compound; symmetry; system; lab value; functional; remark; result
AlZr2Si2; -; (100)-oriented slab, thickness t ≈ 8 Å (ordered-cell indices), Sn substitution at the outermost Al sites; -; MS-PBEl; -; work function Φ 4.12 eV
WReS4; Pmmn; sheet, 1 layer; -; HSEsol; -; work function Φ 4.48 eV
In6Ga2TeSe5S2; Cm; -; -; rev-vdW-DF2; -; "crystallographic density Dx 5.133 g/cc; average nearest-neighbor distance 2.611 Å; a-axis lattice constant 33.35 Å; b 3.991 Å; c lattice constant 6.894 Å; ∠(a, c) of the conventional cell 94.06 deg"
monoclinic V2Se3 (0 1 0) surface; P2_1/m; 6.5 Å thick film; -; DFT (PBEsol); -; calculated band-gap energy 0.00 eV
Cu2P; Fm-3m; (111) surface, 9.4 Å film; -; r2SCAN+D3(BJ); -; work function Φ 4.59 eV
Sc2ZrO; P63/mmc; (10-10) surface, 10.9 Å film; -; DFT (r2SCAN); -; work function Φ 2.93 eV
cubic VMg3O4; Pm-3m; Cr substituting for vanadium, on 1 of 4 sublattice sites; -; DFT (r2SCAN); -; "net magnetic moment of the simulation cell (spin only) 0.998 μ_B; maximum local spin moment 3.626 μ_B"
tetragonal ZnIrMg6; I4/mmm; -; -; DFT-LDA; -; "electronic DOS in a window of about ±0.4 eV centered on the Fermi energy 0.318 states/eV per atom; VRH shear modulus G 30.23 GPa; Young's modulus (Voigt–Reuss–Hill average) 77.68 GPa; elastic stiffness constant C11 123.8 GPa; elastic stiffness constant C12 19.27 GPa; elastic stiffness constant C13 52.24 GPa"
monoclinic La6GeTe5 (0 1 0) surface; C2/m; 20.2 Å thick film; -; DFT (PBEsol); -; work function Φ 2.93 eV
orthorhombic Zn3Sr4Ge; Pmm2; neutral Zn vacancy (site 1 of 3), 32-atom supercell, referenced to the pure elements; -; DFT (r2SCAN); -; energy of formation 0.71 eV
K2MgH4; I4/mmm; (100) surface, 10.0 Å film; -; DFT (PBEsol); -; valence band maximum below the vacuum level 3.64 eV
Mg4PdAl; I422; (100) surface, 13.4 Å film; -; DFT (r2SCAN); -; work function Φ 3.53 eV
B2 RuAl; Pm-3m; Ta substituting for Ru, 1 in 16; -; HISS; -; electronic DOS in a window of about ±0.4 eV centered on the Fermi energy 0.330 states/eV per atom
scheelite-type VLuO4; I4_1/a; Ge substituting for vanadium, on 1 of 4 sublattice sites; undoped VLuO4 (I41/amd): band gap = 3.87 eV (luminescence excitation spectra); CAM-B3LYP; doubtful: a hybrid seldom loses a moment, so this one has probably kept a false state from its start; "calculated largest gap near EF 5.288 eV; calculated HOMO-LUMO energy gap ΔEHL 0.000 eV; net magnetic moment of the simulation cell (spin only) 0.000 μ_B; maximum local spin moment 0.000 μ_B"
AuTa; -; (101)-oriented slab, parent-cubic {111} orientation, thickness of about 12 Å, with replacement of the outermost tantalum by zirconium; -; GAM; -; electronic DOS in a window of about ±0.2 eV centered on the Fermi energy 0.878 states/eV per atom
trigonal Cu2NiCo (11-20) surface; P3m1; 6.2 Å thick film; -; DFT (r2SCAN); -; "electronic DOS in a window of about ±0.2 eV centered on the Fermi energy 0.596 states/eV per atom; spin polarization near the Fermi level -48.96 %; maximum local spin moment 2.128 μ_B"
InGa2Al5N8; P3m1; neutral Al vacancy (site 5 of 5), 64-atom cell; -; DFT (PBEsol); doubtful: the moment doesn't fit the electron count, so bands are partly filled on this k-mesh; "net magnetic moment of the simulation cell (spin only) 2 μ_B; maximum local spin moment 0.438 μ_B"
tetragonal ordered In0.5Al0.5P; I-42d; -; -; hybrid DFT (HSE06); -; "a-axis lattice constant 5.683 Å; c lattice constant 11.31 Å; crystallographic density Dx 3.704 g/cc; average nearest-neighbor distance 2.416 Å; shortest interatomic contact 2.372 Å"
tetragonal RuMoTi2; P4/mmm; neutral Mo vacancy, supercell of 32 atoms; -; hybrid DFT (HSE06); -; electronic DOS in a window of about ±0.4 eV centered on the Fermi energy 0.729 states/eV per atom
rhombohedral ordered AlP0.5As0.5; R3m; neutral antisite P on the As sublattice (site 2 of 4), supercell of 48 atoms; -; DFT (r2SCAN); -; "average displacement of first-nearest-neighbor atoms away from the defect site -0.061 Å; maximum host-atom displacement Δr_max 0.065 Å"
ZnBeTe2; -; (010)-oriented slab, approximately 8 Å in thickness, {11-20}-oriented with respect to the parent hexagonal axes; -; hybrid DFT (HSE06); -; calculated band-gap energy 3.06 eV
hexagonal Sn3Rh2IrSc3 (10-10) surface; P-62m; 6.4 Å thick film; -; DFT (r2SCAN); -; electronic DOS in a window of about ±0.2 eV centered on the Fermi energy 0.733 states/eV per atom
SnPd2Hf; -; (110)-oriented slab, t ≈ 9 Å, outermost Hf atoms replaced with Ti; -; HSEsol; -; electronic DOS in a window of about ±0.2 eV centered on the Fermi energy 0.470 states/eV per atom
cubic Cr4WSc; F-43m; neutral Cr vacancy, 24-atom supercell, referenced to the pure elements; -; PET-OMat-S (machine-learned potential); -; energy of formation 2.65 eV